Within HSE06, FeHg2SeTe2 (C2/m) is found to have a maximum site-projected spin moment of 2.951 μ_B.
Ca2NiN2 (I4/mmm, no. 139) (+2.4% shear strain between [001] and [110]) was studied in r2SCAN, where its maximum site-projected spin moment equals 1.073 μ_B, its energy relative to the unstrained structure equals 1.011 meV/atom and its tangential stress equals 0.880 GPa.
Within HSE06, MnS6F2 (C2/m, no. 12) (spins alternating (010) planes) is found to have a maximum site-projected spin moment of 4.266 μ_B.
Within PBEsol, PbMn2Cl6 (P-31m) (+1% uniaxial strain along [0001]) is found to have a maximum site-projected spin moment of 4.399 μ_B, a MAE (positive for easy axis) of -0.043 meV/atom, a magnetocrystalline anisotropy energy density (positive for an easy axis) of -0.275 MJ/m³, an orbital magnetic moment μL of the most magnetic species of 0.005 μ_B, an energy relative to the unstrained structure of 0.150 meV/atom and a stress along the uniaxial loading direction (positive for tension) of 0.263 GPa.
Cs2NaFeClF5 (I4mm, no. 107) was studied in DD-r2SCANH, where its maximum site-projected spin moment equals 4.440 μ_B.
Within r2SCAN+rVV10, CdCuMg2O4 (Pmm2, no. 25) is found to have a maximum site-projected spin moment of 0.622 μ_B and an optical transition energy (median) of 6.200 eV.
Experiment gives unstrained SrMnSb2 (orthorhombic Pnma) an ordered moment of 4 μB (single crystal, for Mn, 80 K, single-crystal neutron diffraction). Within r2SCAN, SrMnSb2 (P4/nmm, no. 129) (+0.75% biaxial strain in the (001) plane) is found to have a maximum site-projected spin moment of 4.274 μ_B, an energy relative to the unstrained structure of 0.975 meV/atom and a mean in-plane stress σ∥ (positive = tensile) of 0.739 GPa.
Within HSE06, Pr2Zr2O5S2 (I4/mmm, no. 139) is found to have a maximum site-projected spin moment of 1.903 μ_B.
Measurements on unstrained NiTiO3 (trigonal, R-3) find an ordered moment of 2.2 μB (for Ni, 4.2 K). Within PBEsol, ilmenite NiTiO3 (-1% uniaxial strain along [0001]) is found to have a maximum site-projected spin moment of 1.483 μ_B, an energy relative to the unstrained structure of 0.679 meV/atom and a stress along the uniaxial loading direction (positive for tension) of -2.048 GPa.
RuAgF6 (P-31c, no. 163) (at 20 GPa) was studied in PBEsol, where its maximum site-projected spin moment equals 1.496 μ_B.
Experiment gives KMnSb (P4/nmm) an ordered moment of 4 μB (for Mn, give or take 0.1, at 11 K, by neutron diffraction, on a powder). Within PBEsol+U+SOC, KMnSb (P4/nmm, no. 129) is found to have a maximum site-projected spin moment of 4.353 μ_B and a largest single-atom μ_orb (magnitude) of 0.024 μ_B.
Within HSE06, Ce3Pt4Ge2Si2 (Immm, no. 71) (at 4.5 GPa) is found to have a maximum site-projected spin moment of 0.968 μ_B.